Simulation summary

Crystal	Symmetry	Case	Theory	Remark	Energy of formation [eV per atom]	lab value
cubic Tl₂WCl₆	Fm3̄m	-	DFT (PBE)	-	-0.93	-
orthorhombic GaAl₃PSbAs₂	Amm2	-	rSCAN	doubtful: it includes the strain energy of another functional's geometry	-0.51	-
monoclinic NbWS₂Te₂	Cm	-	PET-OMAD-S (machine-learned potential)	doubtful: it includes the strain energy of another functional's geometry	-0.63	-
rhombohedral Ga₂ScInO₆	R3	-	DFT (PBEsol)	-	-2.24	-
Ge₂Bi₂InGaSe₈	-	isolated sheet	DFT (PBE)	-	-0.35	-
PtPd5Si3	Amm2	-	MACE-MPA-0 (machine-learned potential)	-	-0.70	-
LiCuCl2	P3m1	-	PBE+D3	doubtful: it includes the strain energy of another functional's geometry	-1.19	-
orthorhombic platinum tetrafluoride (PtF₄)	Fdd2	-	DFT (PBE)	-	-1.25	formation enthalpy = -681.2 kJ/mol, or -1.412 eV per atom (at 298 K, by solution calorimetry)
triclinic KNaLi₆Pb₂O₈	P1	-	MACE-MPA-0 (machine-learned potential)	-	-1.64	-
orthorhombic ZrTiSi₂	Pmc2₁	-	DFT (PBE)	-	-0.82	-
ZrBr4	P2/c	-	rev-vdW-DF2	-	-1.68	ZrBr4 (cubic, Pa-3): formation enthalpy = -760.7 kJ/mol, or -1.577 eV/atom (298 K)
monoclinic Ta₄Ti₂NbVB₈	C2/m	-	vdW-DF-cx	doubtful: it includes the strain energy of another functional's geometry	-0.59	-
LaScO3	C2/m	-	DFT (PBEsol)	doubtful: it includes the strain energy of another functional's geometry	-3.48	-
LaIr2As2	P4/nmm	-	PW91	doubtful: it includes the strain energy of another functional's geometry	-0.80	-
monoclinic SnSiGe₂O₈	C2	-	MACE-MPA-0 (machine-learned potential)	-	-2.01	-
γ-CuTi-type TiAg	-	-	DFT (PBEsol)	-	-0.08	formation enthalpy = -3.199 kJ/mol (powder, direct synthesis calorimetry)
chalcopyrite zinc tin arsenide	-	-	r²SCAN+D3(BJ)	-	-0.25	formation enthalpy = -58.6 kJ/mol
orthorhombic TiNb₂N₃	Cmcm	-	DFT (PBEsol)	-	-1.48	-
trigonal Al₂CS	P3m1	-	r²SCAN+D3(BJ)	doubtful: it includes the strain energy of another functional's geometry	-0.64	-
monoclinic Nb₆AsP₅	C2	-	DFT (PBE)	-	-0.97	-
Pt₃Te₂SSe₃	-	isolated sheet	DFT (PBEsol)	-	-0.34	-
Ga2Ge2O7	C2/c	-	DFT (PBE)	-	-1.71	-
BeTe	F-43m	-	LAK	doubtful: it includes the strain energy of another functional's geometry	-0.36	-
TaNbAsP	Cm	-	DFT (PBE)	-	-0.80	-
Ni2AlIn5	P2/m	-	PET-OMat-S (machine-learned potential)	-	0.09	-
orthorhombic Ru₂TaNbO₈	Immm	-	MACE-MPA-0 (machine-learned potential)	-	-1.98	-
HfZrSe₄	-	isolated sheet	DFT (PBEsol)	-	-1.32	-
monoclinic Hf₂SSe₃	Pm	isolated sheet, 1 monolayer	DFT-LDA	doubtful: it includes the strain energy of another functional's geometry	-1.36	-
cubic lutetium nitride (LuN)	Fm3̄m	-	DFT (PBE)	doubtful: it includes the strain energy of another functional's geometry	-1.91	formation enthalpy = -72.2 kcal/mol (NaCl type)
tetragonal KLaHf₂O₆	I4̄2m	-	r2SCAN meta-GGA	-	-3.52	-
Sn2AsPCl2	Pm	-	r²SCAN+D3(BJ)	-	-0.49	-
rhombohedral InGaAl₂Sb₄	R3m	-	PET-MAD-S 1.6 (machine-learned potential)	-	-0.24	-